r²SCAN gives YSiB (No. 194) a heat of formation of -0.70 eV per atom.
r²SCAN predicts that wurtzite MnO (P63mc) has a heat of formation of -1.90 eV per atom. Experimentally, MnO (Fm-3m) has a formation enthalpy of -385.2 kJ/mol (powder, tabulated thermochemical value).
r²SCAN predicts that Hg$_{2}$Ca$_{3}$ (No. 127) has a heat of formation of -0.51 eV per atom. In the lab, it shows a formation enthalpy of -239 kJ/mol, or -0.496 eV/atom (298 K, Knudsen effusion mass spectrometry).
r²SCAN predicts that MgGaAl (I41/amd) has a heat of formation of -0.04 eV per atom.
r²SCAN gives Hg$_{24}$B$_{14}$O$_{33}$ (No. 146) a heat of formation of -1.38 eV per atom.
r²SCAN gives RaZr4S8 (R3m) a heat of formation of -1.94 eV per atom.
r²SCAN gives Li2AgB (P3m1) a heat of formation of -0.14 eV per atom.
r2SCAN+rVV10 gives ordered AuBr$_{0.5}$Cl$_{0.5}$ (No. 35) a heat of formation of -0.20 eV per atom.